HSE gives monoclinic ZnFeO₄ (P2/c) a calculated least direct gap of 1.18 eV.

HSE gives trigonal MgBe₂P₂ (P3̄m1) a calculated least direct gap of 3.52 eV, a density of 2.44 g/cm³ and an energy above competing phases of -86 meV/atom.

HSE gives GeAsSe (Pnna) a calculated least direct gap of 2.38 eV and a calculated band gap with spin-orbit coupling of 2.25 eV.

HSE gives NaGe3P3 (Pmc21) a calculated least direct gap of 2.07 eV.

HSE predicts that orthorhombic Mg(N₃)₂ (Fddd) has a calculated least direct gap of 5.68 eV, a density of 1.27 g/cm³ and an energy above competing phases of 374 meV/atom.

HSE predicts that wurtzite-derived MgGeN₂ has a calculated least direct gap of 4.18 eV, a density of 4.43 g/cm³ and an energy above competing phases of -249 meV/atom. Experimentally, it has a density of 4.41 g/cm³ (X-ray density, X-ray powder diffraction). Experimentally, MgGeN2 (Pna21) has a band gap of 4.28 eV (film, optical transmittance).

HSE gives K3NdSb2O6 (P-3) (remark: 4f levels left out) a calculated least direct gap of 4.37 eV.

r²SCAN gives BeInAlTe4 (I-4) a calculated least direct gap of 1.54 eV.

HSE predicts that Ag4CdGe2S7 (Cc) has a calculated least direct gap of 1.95 eV.

HSE predicts that tetragonal La₂InO₂ (I4/mmm) has a calculated least direct gap of 0.18 eV.

HSE gives orthorhombic RaAg₂GeS₄ (I222) a calculated least direct gap of 1.92 eV.

HSE gives orthorhombic Ca₃HgO₄ (Pmmn) a calculated least direct gap of 2.94 eV.